W2Ta [P-3m1]
functional: WC
calculated energy band gap: 0.00 eV

wurtzite BN(11-20) surface, 7.6 Å film
functional: PBE
EA: 2.66 eV
observed: BN (cubic, F-43m): electron affinity -0.3 eV

Ti4AlN3 [P63/mmc], O substituting for N (site 2 of 2), 5.56% O
functional: PBEsol
calculated energy of the lowest unoccupied state relative to the highest occupied state: 0.000 eV

Ga2Al3P2As3(100) surface [Imm2], 6.0 Å film
functional: PBE
EA: 4.94 eV

naquite (FeSi), (001) facet, 6.6 Å film
functional: r2SCAN
electron work function: 4.36 eV

Cs5Sr2BiSb2 [I4mm]
functional: PET-OMat-S+D3(BJ) (machine-learned potential)
formation energy: -0.56 eV per atom

MgZnSe2(10-10) surface [P63mc], 10.6 Å film
functional: vdW-DF-cx
E_vac − E_VBM: 6.19 eV

W(111) surface [Im-3m], 7.4 Å film
functional: PBE
average distance from each atom to its closest neighbor: 2.608 Å
film thickness (nucleus to nucleus): 5.932 Å
minimum interatomic distance: 2.535 Å

fcc Pd(111) surface, 17.9 Å film
functional: WC
remark: doubtful: it includes the strain energy of another functional's geometry
surface energy γ: 1.74 J/m2
observed: Pd (fcc, Fm-3m): mean surface energy 2.1 J/m²

L12 Pd3Fe, neutral Fe vacancy (V_{Fe}), 32-atom cell
functional: r2SCAN
density of states within about 0.4 eV of the Fermi energy: 0.698 states/eV per atom
spin polarization near E_F: -37.17 %
maximum atom-resolved spin moment: 3.511 Bohr magnetons

Hf2ZrSe4STe, ultrathin sheet
functional: LDA
EA: 5.23 eV

CsCl-type LiAg(110) surface [Pm-3m], 11.2 Å film
functional: PBE
average distance from each atom to its closest neighbor: 2.708 Å
film thickness (nucleus to nucleus): 9.271 Å
minimum interatomic distance: 2.645 Å

rocksalt NaF
functional: PBE
V/N: 13.0 Å3/atom
observed: volume 12.44 Å³/atom (303 K, diffraction)

CsCdBr3(10-10) surface [P63/mmc], 20.5 Å film
functional: revPBE
remark: doubtful: it includes the strain energy of another functional's geometry
surface energy γ: 0.06 J/m2

Zn2STe [R3m], Ga replacing Zn (Ga_{Zn}) (next to 3 S and 1 Te), 7.14% Ga
functional: PBE+D4+U
total spin moment m_s of the cell: 0.926 Bohr magnetons
maximum atom-resolved spin moment: 0.242 Bohr magnetons

H3OCl, ultrathin sheet
functional: PBE
remark: doubtful
lattice parameter b: 6.254 Å
distance between the outermost atomic planes: 2.631 Å

In4AlP5 [I-4]
functional: PBEsol
length of lattice vector a: 9.152 Å
unit cell dimension c: 5.793 Å

4H-Ge(0001) surface, 20.0 Å film, hydrogen-capped
functional: r2SCAN
remark: doubtful: it includes the strain energy of another functional's geometry
surface formation energy with respect to the bulk and H2 molecules: 0.264 J/m2

TiNiSi(001) surface [P4/nmm], 6.2 Å film
functional: PBE
surface energy γ: 1.77 J/m2

LaSc [P4/mmm]
functional: r2SCAN
bulk modulus B: 36 GPa

HgZnF4, (100) surface slab, about 10 Å thick ({110} on the underlying tetragonal axes), with H for the outermost F
functional: LDA
EA: 5.67 eV

ZrPt3Si4 [Pm], Ge substituting for Si (site 3 of 4), 1 in 16
functional: PBE
substitution energy: 0.15 eV

W2MoS6, ultrathin sheet
functional: revPBE
EA: 3.94 eV

Sc4In2AlN7 [R3m], neutral N vacancy (V_{N}) (site 4 of 7), 42-atom cell
functional: PBE
average outward displacement of the defect's nearest neighbors: 0.096 Å
max. displacement of host atoms: 0.099 Å